Calculated properties

When trigonal LaCu3P2 [P-3m1, #164] is calculated with RPA@r2SCAN, the formation energy is -0.64 eV/atom.

We ran DFT-HSE06 on orthorhombic MgHf4N5 [Immm, #71] and found that its formation energy is -1.68 eV/atom.

We ran DFT-PBEsol on tetragonal AgTlSiSe4 [I-4, #82] and found that its formation energy is -0.28 eV/atom.

We ran optB88-vdW on rhombohedral SrMgPt4Sn2 [R-3m, #166] (remark: doubtful: it includes the strain energy of another functional's geometry) and found that its formation energy is -0.72 eV/atom.

We ran DFT-PBEsol on TlInMnSnI6 [R3] and found that its formation energy is -0.60 eV/atom.

We ran DFT-PBEsol on tetragonal Mn4Pt5 [I4/mmm, #139] (remark: not the ground state) and found that its formation energy is -0.19 eV/atom.

When hexagonal Na3LiB4C4 [P-6m2, #187] is calculated with MS2, the formation energy is -0.13 eV/atom.

We ran MS-B86bl on tetragonal Ir5Al [P4/mmm, #123] and found that its formation energy is 0.13 eV/atom.

When monoclinic Fe7Ni [P2/m, #10] is calculated with DFT-HSE06 (remark: doubtful: it includes the strain energy of another functional's geometry), the formation energy is 0.01 eV/atom.

When NbMo4PtAl2 [Pm] is calculated with DFT-HSE06, the formation energy is -0.26 eV/atom.

When monoclinic KAuCl4 [P21/c, #14] is calculated with optB88-vdW, the formation energy is -1.16 eV/atom. Experiment gives KAuCl4 (P21/c) a formation enthalpy of -609 kJ/mol (isoperibol solution calorimetry).

We ran r2SCAN+D3(BJ) on AuGaSeTe [P-6m2] and found that its formation energy is -0.11 eV/atom.

We ran DFT-PBEsol on orthorhombic PdPtNiSi3 [Pmm2, #25] and found that its formation energy is -0.39 eV/atom.

When Cs4KCuO2S [P4/mmm] is calculated with SevenNet-l3i5 (machine-learned potential), the formation energy is -1.01 eV/atom.

We ran DFT (LDA) on orthorhombic NbRuAl [Amm2, #38] (remark: doubtful: it includes the strain energy of another functional's geometry) and found that its formation energy is -0.31 eV/atom.

We ran PET-MAD-S 1.6+D3(BJ) (machine-learned potential) on Bi4Sc4Se8TeS3 [Pm] and found that its formation energy is -1.17 eV/atom.